[LDA] PdCu (space group R-3m, #166): cell volume per atom = 12.5 Å³ per atom; vs experiment: PdCu (Pm-3m): volume 13.34 Å³/atom (diffraction)
[vdW-DF-cx] La2YAlN (space group P4/mmm, #123): calculated electronic band gap = 0.00 eV
[HSE06] MgRuIrGe (space group F-43m, #216): cell volume per atom = 13.7 Å³ per atom
[r2SCAN] Te (space group P3121), at 1.5 GPa: G_VRH = 18.64 GPa, Young's modulus (Voigt–Reuss–Hill average) = 46.31 GPa, elastic constant C11 = 41.39 GPa, elastic constant C12 = 11.71 GPa, elastic constant C13 = 28.68 GPa; vs experiment: Te (P3121): C11 32.6 GPa (at room temperature, on a single crystal); Te (P3121) at ambient pressure: Young's modulus 41.2 GPa (291 K), C12 8.45 GPa (single crystal); Te (P3221) at ambient pressure: C13 26 GPa; Te (trigonal, P3121) at ambient pressure: shear modulus 16 GPa